First-principles data

Task: estimate the PET-OMat-S (machine-learned potential) result for the hafnium palladium copper germanide HfPdCuGe2 (space group I-4m2, tetragonal).
Answer: elastic stiffness coefficient c44 37.40 GPa and Poisson's ratio (Voigt–Reuss–Hill average) 0.417

Task: estimate the PET-OMat-S (machine-learned potential) result for ZrRh (space group Cmcm).
Answer: cell volume per atom 18.3 Å³ per atom
In experiments on ZrRh (Pm-3m), the volume is 17.89 Å³/atom (diffraction).

Q: What does HSE06+D3(BJ) give for the aluminum selenide AlSe2 (space group C2/m, monoclinic)?
A: The calculated Eg is 1.41 eV.

Q: What does AFQMC give for GaAlBN3 (space group Imm2, orthorhombic)?
A: The energy of cohesion is 5.415 eV per atom.

Task: estimate the PBEsol result for ordered CuAlSe0.5S1.5 (space group C2, monoclinic).
Answer: E_form -0.78 eV per atom

Q: What does r2SCAN+rVV10 give for PbGe2SeTe2 (space group P3m1, trigonal)?
A: The E_form is -0.22 eV per atom.

Q: What does MACE-MPA-0 (machine-learned potential) give for the strontium bismuth oxide SrBi2O6 (space group P-31m, trigonal)?
A: The E_form is -1.54 eV per atom.

Task: estimate the r2SCAN+rVV10 result for the lanthanum scandium selenide LaScSe2 (space group P4/mmm, tetragonal) (cell parameters taken from YScSe2).
Answer: near-Fermi-level density of states (DOS, window half-width ≈ 0.2 eV) 0.590 states/eV per atom and avg. Fermi velocity vF 6.285 10⁵ m/s

Task: estimate the r²SCAN result for the yttrium aluminum nitride Y2AlN3 (space group Immm, orthorhombic) (+1.6% biaxial strain parallel to (010)).
Answer: distance from nitrogen to the furthest atom in its first coordination sphere 2.489 Å and strain perpendicular to the (010) plane -1.161 %

Q: What does PBEsol give for Ba4H4At3Cl (space group I4mm, tetragonal)?
A: The polycrystalline longitudinal sound velocity is 2.651 km s⁻¹, the vt (polycrystal) is 1.500 km s⁻¹ and the Debye temperature from elastic constants is 163.4 K.

Q: What does r²SCAN give for zinc-blende HgSe (-2% biaxial strain parallel to (110))?
A: The lowest optical phonon frequency at Γ (imaginary shown as negative) is 118.7 cm-1.

Task: estimate the MACE-MPA-0 (machine-learned potential) result for the titanium cobalt boride TiCo3B (space group Pm-3m, cubic).
Answer: E_form -0.31 eV per atom

Q: What does HSE06 give for InScAl3Sb5 (space group Imm2)?
A: The calculated smallest direct gap is 1.403 eV.

Q: What does r2SCAN+D3(BJ) give for AgInSeTe (space group R3m, rhombohedral)?
A: The near-Fermi-level density of states (DOS, window half-width ≈ 0.2 eV) is 0.051 states/eV per atom.

Task: estimate the HSE06 result for the strontium magnesium telluride SrMg5Te6 (space group C2/m, monoclinic).
Answer: cell volume per atom 28.0 Å³ per atom

Q: What does PBEsol give for the strontium palladium germanide Sr2Pd3Ge (space group R-3m, rhombohedral)?
A: The E_form is -0.69 eV per atom.